We ran PET-MAD-S 1.6+D3(BJ) (machine-learned potential) on Na₂TaBiO₆ (Fm3̄m) (at p = 12 GPa) and found that its V/N is 12 Å3/atom.
In the lab, GaP (F-43m) shows a volume of 20.24 Å³/atom (diffraction). When gallium(III) phosphide (R3̄m) is calculated with rSCAN, the V/N is 21 Å3/atom.
We ran PET-MAD-S 1.6 (machine-learned potential) on ordered Ta₀.₅Nb₀.₅P (Pmm2) ([010] axis strained uniaxially by +0.8%) and found that its V/N is 16 Å3/atom.
When MgCd2Se3 (P3m1) is calculated with PET-OMAD-S (machine-learned potential), the V/N is 27 Å3/atom.
Measurements on unstrained Cs2PtI6 (Fm-3m) find a volume of 40.73 Å³/atom (diffraction). We ran DFT-r2SCAN on Cs2PtI6 (Fm-3m) (+1.6% biaxial strain in the (111) plane) and found that its V/N is 44 Å3/atom.
In the lab, unstrained MoPt2Si3 (Pmc21) shows a volume of 14.57 Å³/atom (293 K, diffraction). We ran DFT-PBEsol on MoPt₂Si₃ (Pmc2₁) ((001)-plane biaxial strain: +2%) and found that its V/N is 15 Å3/atom.
In experiments on Ni6BSi2 (P-62m), the volume is 10.38 Å³/atom (diffraction). We ran DFT-PBEsol on Ni₆BSi₂ (P6̄2m) and found that its V/N is 10 Å3/atom.
When Pr3Co9Pb3Si2 (P-62m) is calculated with DFT-PBE, the V/N is 17 Å3/atom.
When Zn₂PI (P3m1) is calculated with DFT-PBE, the V/N is 28 Å3/atom.
When ordered YIn₀.₅Ga₀.₅Se₃ (P6̄m2) is calculated with DFT-PBEsol, the V/N is 27 Å3/atom.
We ran PET-MAD-S 1.6 (machine-learned potential) on hafnium monocarbide (P6₃/mmc) (wurtzite-type initial configuration) and found that its V/N is 15 Å3/atom.
We ran DFT (LDA) on KAgBr₂ (P3̄m1) ((0001)-plane biaxial strain: +1.5%) and found that its V/N is 27 Å3/atom.
When Al₄SbN₃ (Cm) is calculated with optB88-vdW, the V/N is 15 Å3/atom.
We ran MACE-MPA-0+D3(BJ) (machine-learned potential) on SiSSe (P3m1) and found that its V/N is 19 Å3/atom.
We ran DFT-PBE on TaNb₃CN₃ (Pmm2) and found that its V/N is 11 Å3/atom.
When SrPbTi₂O₆ (Fm3̄m) is calculated with DFT-PBE, the V/N is 12 Å3/atom.
We ran GFN1-xTB (tight binding) on ordered MoS₀.₅Se₁.₅ (P3̄m1) (remark: doubtful: it relaxed to a cell whose proportions differ from the given one's by over 8%) and found that its V/N is 20 Å3/atom.
Experimentally, unstrained MgAl2O4 (Fd-3m) has a volume of 9.45 Å³/atom (diffraction). When magnesium aluminum oxide spinel (Fd3̄m) ((001)-plane biaxial strain: -1.5%) is calculated with rigid-ion Morse (force field), the V/N is 9 Å3/atom.
When unstrained InN (P63mc) is measured, the volume is 15.39 Å³/atom (diffraction). We ran SevenNet-l3i5+D3(BJ) (machine-learned potential) on wurtzite InN (P63mc) (+1% biaxial strain in the (10-10) plane) and found that its V/N is 16 Å3/atom.
As measured, unstrained Mn2Sn (P63/mmc) has a volume of 15.48 Å³/atom (diffraction). We ran DFT-PBE on Ni2In-type Mn₂Sn (P6₃/mmc) ([11̄00] axis strained uniaxially by -0.5%) and found that its V/N is 16 Å3/atom.
We ran DFT-PBEsol on PbRu3O8 (C2/m) and found that its V/N is 11 Å3/atom.
When Nb3Mo3PtAl (Pmm2) (-0.75% biaxial strain in the (100) plane) is calculated with DFT-PBEsol, the V/N is 16 Å3/atom.
When hexagonal Na3Bi (P63/mmc) is calculated with DFT-r2SCAN, the V/N is 31 Å3/atom.
Measurements on MgAg (Pm-3m) find a volume of 16.85 Å³/atom (diffraction). When β′-MgAg is calculated with WC, the V/N is 18 Å3/atom.